{"formula": "ScFeGe", "sg": "P6̄2m, no. 189", "case": "+0.8% uniaxial strain along [0001]", "xc": "GGA-PBE", "atomic volume [Å³ per atom]": 16.1}
{"formula": "HfMoCN", "sg": "P3m1, no. 156", "case": "-1% biaxial strain in the (0001) plane", "xc": "GGA-PBEsol", "atomic volume [Å³ per atom]": 10.8}
{"formula": "InGaTe₂", "sg": "P6̄m2, no. 187", "xc": "PBE+D3(BJ)", "atomic volume [Å³ per atom]": 32.6}
{"formula": "mercury telluride", "sg": "P6₃mc, no. 186", "xc": "Stillinger-Weber (force field)", "atomic volume [Å³ per atom]": 33.7, "experimental value": "HgTe (F-43m): volume 34.01 Å³/atom (diffraction)"}
{"formula": "AlGaNAs", "sg": "Pmm2, no. 25", "xc": "GGA-PBE", "atomic volume [Å³ per atom]": 16.6}
{"formula": "WNi2Al", "sg": "Fm-3m", "xc": "PET-OMAD-S (machine-learned potential)", "atomic volume [Å³ per atom]": 12.5}
{"formula": "BaSrRu2O6", "sg": "Amm2", "case": "+1.2% biaxial strain in the (001) plane", "xc": "GGA-PBEsol", "atomic volume [Å³ per atom]": 12.6}
{"formula": "Sr₂WVO₆", "sg": "Fm3̄m, no. 225", "xc": "PBE+U", "atomic volume [Å³ per atom]": 13.2}
{"formula": "PdH", "sg": "Fm-3m", "case": "+0.8% biaxial strain in the (001) plane", "xc": "WC", "atomic volume [Å³ per atom]": 8.5, "experimental value": "unstrained PdH (Fm-3m): volume 8.12 Å³/atom (diffraction)"}
{"formula": "Cu₃Ni₂", "sg": "P4/mmm, no. 123", "xc": "vdW-DF-cx", "atomic volume [Å³ per atom]": 11.0}
{"formula": "NbTaTi₂Si₄", "sg": "Pmmm, no. 47", "xc": "GGA-PBEsol", "atomic volume [Å³ per atom]": 14.9}
{"formula": "CaAgAs", "sg": "P63/mmc", "xc": "PET-MAD-S 1.6 (machine-learned potential)", "atomic volume [Å³ per atom]": 22.4, "experimental value": "CaAgAs (P-62m): volume 21.32 Å³/atom (diffraction)"}
{"formula": "SnSi₂Ge₃", "sg": "P3m1, no. 156", "xc": "GFN1-xTB (tight binding)", "atomic volume [Å³ per atom]": 24.7}
{"formula": "In₂PAs", "sg": "P4̄m2, no. 115", "xc": "GGA-PBEsol", "atomic volume [Å³ per atom]": 26.8}
{"formula": "tetragonal potassium niobate", "xc": "GGA-PBE", "atomic volume [Å³ per atom]": 13.4, "experimental value": "volume 12.98 Å³/atom (diffraction)"}
{"formula": "CoRuGeSi", "sg": "Pmn2₁, no. 31", "xc": "LDA", "atomic volume [Å³ per atom]": 12.8}